* CoNi3Si8 (space group P4/mmm), (001) in-plane biaxial strain of +2%: DFT-PBE V/N 13 Å³/atom
* Cr2SbTe2 (space group P63/mmc): DFT (LDA) V/N 22 Å³/atom
* VNiSi (space group F-43m), (111) in-plane biaxial strain of +3%: MACE-MPA-0 (machine-learned potential) V/N 14 Å³/atom
* Hf2TaS2Se4, ultrathin sheet, biaxially strained in plane by -0.75%: DFT-PBEsol DOS near EF (about ±0.2 eV) 0.301 states/eV per atom, strain energy per atom 1.302 meV atom⁻¹, mean in-plane 2D stress (positive = tensile) -0.750 N/m
* Zn4SnSeTe4 (space group P4mm): DFT (LDA) V/N 25 Å³/atom
* MoReS2Se2 (space group P3m1): rev-vdW-DF2 E_form -0.5 eV per atom
* T′-La2CuO4 (space group I4/mmm): PBE+D3 V/N 15 Å³/atom [lab value: La2CuO4 (Cmce): volume = 13.63 Å³/atom (diffraction)]
* Zn6SeS2Te3 (space group P31m), (0001) in-plane biaxial strain of -0.8%: PET-OMat-S (machine-learned potential) (remark: without LO-TO splitting) highest phonon wavenumber at q = 0 (without LO–TO splitting) 283 cm-1
* rocksalt indium monophosphide (space group Fm-3m): DFT (LDA) DOS near EF (about ±0.2 eV) 0.517 states/eV per atom, mean Fermi speed 7.740 10⁵ m/s, G_Hill 43.94 GPa, E_Hill 113.3 GPa, elastic stiffness c11 184.0 GPa, elastic stiffness c12 42.12 GPa [lab value: InP (F-43m): shear modulus = 34.3 GPa (isotropic average of measured elastic constants), Young's modulus = 86 GPa]
* YScIn2N4 (space group R-3m): DFT (r2SCAN) calculated Eg^dir 2.383 eV
* In4O4SeS (space group P-6m2): PBE0 calculated bandgap energy 0.7 eV
* ordered ReSe1.5Te0.5 (space group P3m1), with the lattice vectors of W2Se3Te: PBE+D3(BJ) DOS near EF (about ±0.2 eV) 0.774 states/eV per atom, degree of spin polarisation around EF 19.47 %, largest atomic spin magnetic moment 0.357 μ_B
* CoPb2TeO6 (space group Fm-3m), (001) in-plane biaxial strain of +3%: DFT-PBE (remark: not the ground state) V/N 14 Å³/atom [lab value: unstrained CoPb2TeO6 (Fm-3m): volume = 12.82 Å³/atom (diffraction)]
* face-centered cubic titanium: TPSS (remark: doubtful: it includes the strain energy of another functional's geometry) energy with respect to the hexagonal close-packed structure 57.88 meV atom⁻¹
* Ba2ZrPbO6 (space group P4/mmm): SevenNet-l3i5 (machine-learned potential) compression modulus 133 GPa
* Ta4VC5 (space group R-3m), (0001) in-plane biaxial strain of +2%: DFT-PBE V/N 11 Å³/atom
* In3PAsSb (space group P3m1): PET-OMat-S (machine-learned potential) elastic stiffness c44 18.45 GPa, Poisson's ratio (Voigt–Reuss–Hill average) 0.295, empirically estimated Vickers hardness 3.182 GPa, vL (polycrystal) 3.756 km/s, shear sound speed (polycrystalline) 2.024 km/s, Debye temperature (elastic) 214.7 K
* MgCdZn2O4 (space group Amm2), -1.6% uniaxial strain along [010]: DFT-PBEsol minimum optical phonon frequency ω_min at the Γ point (imaginary modes negative) 36.68 cm-1
* Fe4Co3Pt (space group P4/mmm): EAM (force field) (remark: doubtful: it relaxed to a cell whose proportions differ from the given one's by over 8%; without LO-TO splitting) highest phonon wavenumber at q = 0 (without LO–TO splitting) 289 cm-1
* Sc2GaAlO6 (space group P-6m2), -2% biaxial strain in the (0001) plane: DFT (LDA) cell length a 3.165 Å, lattice parameter c 11.74 Å, calculated density 4.609 g/cm3, mean NN distance 1.915 Å, shortest Al–X distance (X in the first shell) 1.827 Å, longest Al bond length in the first coordination shell 1.862 Å
* Nb5N6 (space group P6_3/mcm), (0001) in-plane biaxial strain of +1.5%: DFT (r2SCAN) DOS near EF (about ±0.4 eV) 0.317 states/eV per atom, strain energy per atom 8.806 meV atom⁻¹, average in-plane stress (σxx + σyy)/2 (tensile > 0) 8.487 GPa
* CsBa (space group C2/m), uniaxial strain ε = -1% along [010]: DFT-PBEsol cell length a 9.467 Å, length of lattice vector b 28.08 Å, lattice parameter c 4.594 Å, calculated density 2.939 g/cm3, mean NN distance 4.480 Å, shortest Cs–X distance (X in the first shell) 4.406 Å
* germanium(IV) oxide (GeO2) (space group P6_222), with the lattice vectors of TiO2: DFT (r2SCAN) (remark: without LO-TO splitting) highest phonon wavenumber at q = 0 (without LO–TO splitting) 852 cm-1 [lab value: unstrained GeO2 (rutile, P42/mnm): highest zone-centre phonon = 870 cm⁻¹ (B2g Raman)]
* In2GeSiO7 (space group Cm), under uniaxial strain of -3% in the [100] direction, other dimensions fixed: HSE06@PBE calculated Eg^dir 4.604 eV
* InScO3 (space group R3c): DFT-PBEsol E_form -2.6 eV per atom
* WZrS2Se2 (space group Pm): r2SCAN+D3(BJ) calculated density 6.445 g/cm3, mean NN distance 2.487 Å, cell length a 6.000 Å, length of lattice vector b 3.392 Å, lattice parameter c 12.59 Å, angle β between the conventional lattice vectors a and c 90.40 degrees
* ordered MoS0.5Se1.5, ultrathin sheet, +4% uniaxial strain along the shortest lattice vector: GFN1-xTB (tight binding) calculated bandgap energy 1.0 eV
* AlN (space group F-43m), -2% biaxial strain in the (111) plane: MEAM (force field) strain energy per atom 10.46 meV atom⁻¹, average in-plane stress (σxx + σyy)/2 (tensile > 0) -8.313 GPa
* 24R-carborundum, (0001) in-plane biaxial strain of +3%: vdW-DF conduction-band effective mass 0.43 m0 [lab value: unstrained SiC (phase not stated): electron mass = 0.6 m_e]
* AlBN2 (space group P3m1): DFT-PBE V/N 8 Å³/atom
* indium monoiodide (InI), ultrathin sheet: DFT (LDA) harmonic average of the effective mass of holes over crystal directions 0.225 m0
* Ge2SbS2I3 (space group Cmcm), P = 1 GPa: DFT-PBEsol conduction-band effective mass 0.20 m0